DFT results

r²SCAN gives Na₂CaP₂O₇ (space group P1̄) a volume of 13.1 Å³/atom. Experimentally, Na2CaP2O7 (P-1) has a volume of 12.85 Å³/atom (293 K, diffraction).
HSE06 predicts that Li6Nb2O7 (space group P-1) has a theoretical least direct gap of 1.45 eV and a theoretical band gap with spin-orbit coupling of 1.29 eV.
DD-r2SCANH with spin-orbit coupling predicts that Li₄Ba₃Si₂N₆ (space group C2/m) has an excess of the least direct gap over the band gap by DD-r2SCANH of 0.06 eV.
r2SCAN+rVV10 gives Hg₃As₄O₁₂I₂ (space group P1̄) a density of 6.47 g/cm³, an energy above competing phases of 11 meV/atom and a cohesive energy of 3.49 eV/atom.
r²SCAN gives Pb₂Si₂₃O₄₇(O₂) (space group P1) a formation energy of -2.84 eV/atom.
HSE06+TS (on r2SCAN+rVV10's structures) predicts that AlWO₃(OH)₃ (space group P6₃) (scheme: MBD-FI, parts: layers) has an exfoliation energy in HSE06+TS of 71.2 meV/Å².
r²SCAN predicts that LaPd3Al2 (space group P6/mmm) has a shear modulus of 56 GPa and a Young's modulus of 145 GPa.
r²SCAN gives T2-MgAl₂C₂ a density of 2.99 g/cm³, an energy above competing phases of -38 meV/atom and a cohesive energy of 5.02 eV/atom.
r²SCAN gives Nb3Co2Au3 (space group P2/m) a density of 12.76 g/cm³, an energy above competing phases of 113 meV/atom, a cohesive energy of 4.91 eV/atom and a states at Fermi level of 0.61 per eV per atom.
r²SCAN gives Ga₂VO₄(AsO₄) (space group Amm2) a volume of 11.3 Å³/atom.
r²SCAN gives the (0001) ReTc₃O surface (space group P3̄m1) a surface energy of 0.04 J/m2.
r2SCAN+rVV10 gives Ag₃SF (space group C2/c) a density of 7.52 g/cm³ and a cohesive energy of 3.26 eV/atom.